Simulation summary

With r2SCAN+U, we obtain for P2-NaCoO2 [P6_3/mmc] a shear modulus G of 97.3 GPa and a modulus of elasticity of 242 GPa.
With DFT (r2SCAN), we obtain for Li4Ca3F10 [Immm] a mean atomic volume of 11.2 A^3/atom.
With AFQMC on cohesion (with the RPA's size correction), we obtain for InBr [Cmcm] an E_coh (AFQMC) of 2.83 eV per atom and a correlation share of E_coh of 45 %.
Calculations on LuZrHgGa2 [Pmc2_1] with DFT (r2SCAN) yield a formation energy per atom of -0.55 eV per atom.
Calculations on Cs3NiO3 [C2/m] with DFT (r2SCAN) yield a formation energy per atom of -1.27 eV per atom.
With r2SCAN+rVV10, we obtain for AgScSe2 [P-3m1] a formation energy per atom of -1.28 eV per atom.
With DFT (r2SCAN), we obtain for Gd2TlN [P6_3/mmc] an incompressibility of 83 GPa.
In experiments on MgO (cubic, Fm-3m), the Young's modulus is 300 GPa (polycrystal, 293 K). In experiments on MgO (rock salt, Fm-3m), the shear modulus is 130.3 GPa (single crystal, 300 K, Brillouin light scattering with XRD). With DFT (r2SCAN), we obtain for MgO [Fm-3m] (no spin) a shear modulus G of 135 GPa and a modulus of elasticity of 319 GPa.
Calculations on KPt2Cu3 [P6/mmm] with DFT (r2SCAN) yield a shear modulus G of 41 GPa and a modulus of elasticity of 107 GPa.
With r2SCAN+U+rVV10, we obtain for W2O3F6 [C2] a mean atomic volume of 12.8 A^3/atom.
With DFT-PBE, we obtain for Cs2BaBr4 [I-42d] a formation energy per atom of -1.97 eV per atom.
With r2SCAN+U, we obtain for Cr8O11 [P2] a maximum atomic magnetic moment μ_max of 2.52 μB, a saturation magnetization of 0.00 T and an energy of the lowest non-ferromagnetic order relative to the ferromagnetic state of -76 meV per magnetic atom.
Calculations on Mg2AlO2(BO3) [P2/m] with DFT (r2SCAN) yield a ρ of 3.43 g/cm^3, an energy relative to competing phases of 9 meV/atom and a cohesive energy of 6.06 eV per atom.
With r2SCAN+rVV10, we obtain for LaBeCl5 [P-1] a formation energy per atom of -2.31 eV per atom.
With r2SCAN+rVV10, we obtain for TlLuTe2 [R3m] a mean atomic volume of 33.4 A^3/atom.
Calculations on LiNdS2 [Pm] with DFT (r2SCAN) (remark: 4f moments left out) yield a magnetic moment of 0.00 μB/atom.